Simulation summary

[GGA-PBEsol] Sc3In2N5 (C2/m): Debye temperature from elastic wave velocities = 644.5 K
[DFT-LDA] B20-type manganese monogermanide(001) slab, t_film = 7.0 Å: E_vac − EF = 4.57 eV
[PET-MAD-S 1.6+D3(BJ) (machine-learned potential)] ScInAl2N4 (R-3m), (11-20) surface, 4.6 Å film: specific surface energy = 3.08 J m⁻²
[rev-vdW-DF2] Mg2CdSnO4 (Pm), neutral O vacancy (next to 2 Cd, 1 Mg and 1 Sn), 32-atom simulation cell, with respect to the elemental phases: defect formation enthalpy ΔHf = 3.80 eV
[PET-OMat-S (machine-learned potential)] Fe3Co(010) slab (Cmmm), t_film = 8.1 Å: specific surface energy = 2.43 J m⁻²
[GGA-PBEsol] rock-salt yttrium monoselenide(001) slab (Fm-3m), t_film = 14.2 Å: electronic DOS in a window of about ±0.2 eV centered on the Fermi energy = 0.440 states/eV per atom
[PBEsol+D3(BJ)] aluminium nitride(10-10) slab, t_film = 5.4 Å: conduction band minimum below the vacuum level = 3.17 eV; vs expt.: AlN (wurtzite, P63mc): electron affinity 1.9 eV (298 K)
[GGA-PBEsol] corundum-type dititanium trioxide (R-3c) (remark: doubtful): electronic DOS in a window of about ±0.4 eV centered on the Fermi energy = 0.465 states/eV per atom
[GGA-PBEsol] alpha-Sr2VO4 (I4/mmm): unit-cell edge length a = 3.777 Å, lattice parameter c = 12.56 Å; vs expt.: a = 3.837, c = 12.576 Å (K2NiF4 type, powder, X-ray and neutron diffraction)
[r²SCAN] In7As6Sb (I-4m2), neutral In vacancy (site 4 of 4), 28-atom cell: average outward movement of the atoms coordinating the defect site = -0.534 Å, maximum atomic displacement in the host lattice = 0.739 Å
[GGA-PBEsol] BaHfPt2Bi2 (R3m): unit-cell edge length a = 4.643 Å, lattice parameter c = 25.99 Å, ρ = 11.54 g/cm³, average nearest-neighbor distance ⟨dNN⟩ = 2.790 Å, avg. distance from Ba to its 10 NNs = 3.487 Å
[GGA-PBE] BaSrTa2O6 (P4/mmm): unit-cell edge length a = 4.100 Å, lattice parameter c = 8.177 Å
[GGA-PBE] rock-salt rubidium chloride(001) slab (Fm-3m), t_film = 16.7 Å: conduction band minimum below the vacuum level = 1.30 eV; vs expt.: RbCl (Fm-3m): electron affinity 0.5 eV (film, photoelectric yield with synchrotron radiation)
[r²SCAN] B-Ta2O5 (C2/c), N substituting for O (site 1 of 3), 5% N: unit-cell edge length a = 12.92 Å, lattice parameter b = 4.875 Å, lattice parameter c = 5.545 Å, mean dopant-site bond length (CN = 2) = 1.982 Å, volume change per atom = 0.781 %
[PBE+D3] hexagonal GaTe (P63/mmc), sheet, 1 layer: conduction band minimum below the vacuum level = 3.80 eV
[GGA-PBE] Ca4CTeI2 (C2/m) (remark: without LO-TO splitting): highest-frequency Γ mode without LO–TO splitting = 425 cm^-1
[SevenNet-0 (machine-learned potential)] Ru3Ga (P63/mmc), Al substitutional on Ga, 1 out of 6: energy of substitution = -0.55 eV
[HSE06@PBE] Mg2SnBr6 (C2/m), freestanding sheet, 2L: theoretical lowest direct bandgap = 3.940 eV
[r²SCAN+D3(BJ)] Hf2TeSe3 (P-3m1), Nb substituting for Hf (next to 4 Se and 2 Te), 8.33% Nb (remark: doubtful): electronic DOS in a window of about ±0.4 eV centered on the Fermi energy = 0.176 states/eV per atom
[GGA-PBEsol] B1 aluminium arsenide(001) slab, t_film = 5.2 Å: electronic DOS in a window of about ±0.2 eV centered on the Fermi energy = 0.449 states/eV per atom
[r²SCAN+rVV10] Ru2ZnGe(110) slab (P4/mmm), t_film = 4.2 Å: E_vac − EF = 4.79 eV
[GGA-PBEsol] w-boron nitride(10-10) slab, t_film = 11.0 Å: VBM depth below vacuum = 6.47 eV
[GGA-PBEsol] zirconium titanate(001) slab (P2/c), t_film = 10.2 Å: VBM depth below vacuum = 6.14 eV
[r²SCAN+D3(BJ)] Sn3SiSSe7 (P1) (remark: doubtful: it includes the strain energy of another functional's geometry): energy of mixing ΔE_mix (reference states: Sn4SSe7 and Si4SSe7, both in space group C2) = 1.734 meV per atom